Computed values

Calculations on P$_{5}$Ti$_{4}$ (I4/m) with r²SCAN yield a calculated E$_{gap}$ of 0.00 eV.

With HSE03, we obtain for the Ir$_{8}$Pt(101) surface (I4/mmm) (film 13.9 angstroms in thickness) a calculated E$_{gap}$ of 0.00 eV.

With HSE06, we obtain for the C$_{4}$Hf$_{5}$N(100) surface (C2/m) (film 18.7 angstroms in thickness) a calculated E$_{gap}$ of 0.00 eV.

With HSE06, we obtain for Ni$_{4}$Zn (R$\bar{3}$m) a calculated E$_{gap}$ of 0.00 eV.

Calculations on a (110)-oriented film of Au$_{4}$Si (approximately 8 Å thick, with Ag on the outermost Au sites) with HISS+SOC yield a calculated E$_{gap}$ of 0.00 eV.

With HISS, we obtain for the (010) surface of La6GeSe5 (C2/m) (19.3 Å film) a calculated E$_{gap}$ of 0.00 eV.

With HSE06, we obtain for the NiPd$_{2}$Te$_{2}$(010) surface (Ibam) (film 11.3 angstroms in thickness) a calculated E$_{gap}$ of 0.00 eV.

With sX-LDA, we obtain for the (0001) surface of hexagonal LaBr3 (P63/m) (11.1 Å film) a calculated E$_{gap}$ of 4.14 eV. In the lab, bulk LaBr3 (P63/m) shows a band gap of 5.9 eV.

Calculations on the Ge$_{2}$MoSi$_{4}$W$_{2}$(110) surface (I4mm) (film 4.6 angstroms in thickness) with rev-vdW-DF2 yield a calculated E$_{gap}$ of 0.00 eV.

Calculations on the PSc$_{5}$Se$_{4}$(100) surface (I4/m) (film 8.5 angstroms in thickness) with HSE03 yield a calculated E$_{gap}$ of 0.00 eV.

With PBE0-1/3, we obtain for HgSSe$_{3}$Zn$_{3}$ (Pm) a calculated E$_{gap}$ of 2.86 eV.

With PBEsol, we obtain for a (110)-oriented film of MgPtZr$_{2}$ (film thickness ~12 Å) a calculated E$_{gap}$ of 0.00 eV.